Computed values

formula & symmetry & system & functional & remark & result & observed \\
\hline
CoCl$_{2}$ (cobalt chloride) & - & atomically thin sheet, uniaxial strain of +1.5% parallel to the shortest primitive vector, no Poisson relaxation & SevenNet-0 (machine-learned potential) & - & lowest zone-centre optic mode frequency (negative when imaginary) 138.6 1/cm & - \\
orthorhombic Mn-Pt-Ni compound MnPtNi$_{2}$ & Pmm2 & - & SevenNet-0 (machine-learned potential) & - & average volume per atom 12.5 Å³ per atom & - \\
Fe2CoPt5Ni2 & P4mm & +1% biaxial strain in the (100) plane & PET-OMat-S (machine-learned potential) & - & strain energy 3.159 meV/atom; average in-plane stress (tensile positive) 3.663 GPa & - \\
tetragonal MgFe$_{2}$O$_{4}$ (magnesium ferrite) & I4$_{1}$/amd & uniaxial strain ∥ [100]: -2.4% & rigid-ion Morse (force field) & - & average volume per atom 10.2 Å³ per atom & unstrained MgFe2O4 (P4122): volume 9.98 Å³/atom (diffraction) \\
cubic CaMgGe (calcium magnesium germanide) & F$\bar{4}$3m & - & PBE & - & average volume per atom 26.1 Å³ per atom & - \\
InGaAl2N4 & P-42m & at a pressure of 2.5 GPa & GW (G0W0 from PBEsol) & - & calculated electronic band gap 2.80 eV & - \\
tetragonal BaMnSb$_{2}$ (barium manganese antimonide) & I4/mmm & - & SevenNet-l3i5 (machine-learned potential) & not the ground state & average volume per atom 31.0 Å³ per atom & volume 31.22 Å³/atom (diffraction) \\
Hf2CN & C2 & +2.25% biaxial strain in the (001) plane, other dimensions held & PBE & - & mean NN distance 2.316 Å; shortest C–X distance (X in the first shell) 2.308 Å; distance from C to its farthest first-shell neighbor 2.341 Å & - \\